Computed values

With PBEsol, we obtain for B20 CoSi [P213] (at 4.5 GPa) a lattice parameter a of 4.360 Å, a mass density of 6.972 g/cm^3, a mean nearest-neighbour distance of 2.286 Å, a minimum distance from Co to its nearest neighbors of 2.286 Å, a maximum first-shell bond length around cobalt of 2.683 Å and a volume strain ε_V of -1.762 %. In the lab, CoSi (FeSi type (B20), P213) at ambient pressure shows a = 4.447 Å (X-ray diffraction). In the lab, CoSi (cubic, P213) at ambient pressure shows a density of 6.6 g/cm³. With r2SCAN, we obtain for HfTi₂CN₂ [I4/mmm, no. 139] (remark: without LO-TO splitting) a top zone-centre optical mode of 635 1/cm. Calculations on 2H-Si (+3% biaxial strain in the (0001) plane, other dimensions held) with GW (G0W0 from PBE) yield a computed minimum direct energy gap of 1.156 eV. Measurements on unstrained Si (Fd-3m) find a smallest direct gap of 3.4 eV (300 K). Calculations on Ag₂BaS₂ [P3̄m1, no. 164] with PBEsol yield a lattice parameter a of 4.312 Å, a lattice parameter c of 7.143 Å, a mass density of 6.024 g/cm^3 and a mean nearest-neighbour distance of 2.714 Å. When it is measured, a = 4.386, c = 7.194 Å (X-ray diffraction). Calculations on B1 ZrN (+2.4% biaxial strain in the (001) plane) with PBEsol yield an electron-phonon resistivity at 300 K of 13.7 μΩ·cm. In experiments on unstrained ZrN (NaCl type, Fm-3m), the resistivity is 13.6 μΩ cm (298 K). Calculations on α-Pt₂Si (+3% biaxial strain in the (001) plane, other dimensions held) with PBEsol yield an electron-phonon resistivity at 300 K of 5.9 μΩ·cm. As measured, Pt2Si (I4/mmm) has a resistivity of 35.2 μΩ cm (film, 295 K, four-point probe). Calculations on hexagonal NiSe [P63/mmc] with PBEsol yield a product of resistivity and electron mean free path in the ab plane of 10.76 10⁻¹⁶ Ω m², a product of resistivity and electron mean free path along the c direction of 5.862 10⁻¹⁶ Ω m², a polycrystalline Poisson's ratio ν (Hill average) of 0.398, an aggregate compressional wave velocity V_P of 4.794 km/s, an aggregate shear-wave velocity V_S of 1.970 km/s and a θ_D^el of 271.0 K. With PBEsol, we obtain for La4O4SeS [C2/m] a Voigt–Reuss–Hill shear modulus of 52.03 GPa, a Young's modulus E in the Hill approximation of 133.8 GPa, a maximum phonon frequency at Γ (simulation cell) of 454.5 1/cm, a ΔE_mix vs. P3̄m1 La₂O₂S and P3̄m1 La₂O₂Se of 4.677 meV atom⁻¹, a polycrystalline Poisson's ratio ν (Hill average) of 0.286 and an aggregate compressional wave velocity V_P of 5.304 km/s. Calculations on zinc-blende SiC (-2.4% biaxial strain in the (001) plane) with MEAM (force field) yield an atomic volume of 10.0 A^3/atom. In experiments on unstrained SiC (F-43m), the volume is 10.35 Å³/atom (diffraction). Calculations on In₃BP₄ [P4̄3m, no. 215] with LDA yield a CBM effective mass of 0.28 m₀. Calculations on TiZrHfN₃ [I4mm, no. 107] with r2SCAN yield a product of resistivity and electron mean free path along the c direction of 18.96 10⁻¹⁶ Ω m². Calculations on YRu2P2 [I4/mmm] with r2SCAN yield an electronic DOS in a window of about ±0.2 eV centered on the Fermi energy of 0.346 states/eV per atom. With PBEsol, we obtain for ceria (CeO₂) (-1% uniaxial strain along [111]) a computed minimum direct energy gap of 2.059 eV. Experimentally, unstrained CeO2 (cubic fluorite, Fm-3m) has a smallest direct gap of 3.27 eV (powder, UV-vis absorption). With TPSS, we obtain for HgF2 [Fm-3m] an orientationally averaged effective hole mass (harmonic average) of 2.522 m₀. Calculations on layered CoLiO₂ with PBEsol (remark: without LO-TO splitting) yield a top zone-centre optical mode of 586 1/cm. When CoLiO2 (R-3m) is measured, the highest zone-centre phonon is 595 cm⁻¹ (rhombohedral layered, Raman spectroscopy). Calculations on antiperovskite InLu₃N with LDA yield an atomic volume of 19.1 A^3/atom. Experiment gives it a volume of 20.39 Å³/atom (diffraction). Calculations on cubic spinel Ga₂ZnO₄ with HSE06@PBE yield a computed energy gap of 4.30 eV. Calculations on γ-AlTi [P4/mmm, no. 123] with PBEsol (remark: without LO-TO splitting) yield a top zone-centre optical mode of 308 1/cm. Calculations on B20 PtAl [P213] (at 5 GPa) with LDA yield an atomic volume of 13.8 A^3/atom. With PBE, we obtain for KCsBr₂ [P4/mmm, no. 123] a ΔE_mix vs. Fm3̄m KBr and Fm3̄m CsBr of 33.00 meV atom⁻¹. With PBEsol, we obtain for galena (PbS) [Fm3̄m, no. 225] a Voigt–Reuss–Hill shear modulus of 33.17 GPa, a Young's modulus E in the Hill approximation of 84.10 GPa, a second-order elastic constant C11 of 149.0 GPa, a second-order elastic constant C12 of 15.95 GPa and a second-order elastic constant C44 of 19.98 GPa. Experimentally, it has a shear modulus of 31.9 GPa (295 K, Voigt-Reuss-Hill average of measured elastic constants), a Young's modulus of 70.2 GPa (rock salt, ultrasonic sound velocity), a C11 of 127 GPa (rock salt, 300 K), a C12 of 28.9 GPa (galena, 298 K) and a C44 of 23 GPa (300 K). With Stillinger-Weber (force field), we obtain for HgCdS2 [P3m1] an atomic volume of 25.0 A^3/atom. With r2SCAN, we obtain for Ti4Mo2CN [P-3m1] a ΔE_f of -0.68 eV per atom. With MEAM (force field), we obtain for hcp Mg [P6₃/mmc, no. 194] a Voigt–Reuss–Hill shear modulus of 18.91 GPa, a Young's modulus E in the Hill approximation of 48.46 GPa, a second-order elastic constant C11 of 63.08 GPa, a second-order elastic constant C12 of 26.05 GPa, a second-order elastic constant C13 of 21.24 GPa and a second-order elastic constant C33 of 69.73 GPa. In the lab, it shows a shear modulus of 17 GPa (approximate engineering value), a Young's modulus of 44.1 GPa (298 K), a C11 of 60 GPa (hcp, single crystal), a C12 of 26.12 GPa (hexagonal, single crystal, 298 K), a C13 of 21.7 GPa (experimental value quoted from the AIP Handbook) and a C33 of 61.5 GPa (hexagonal, single crystal, 298 K, adiabatic).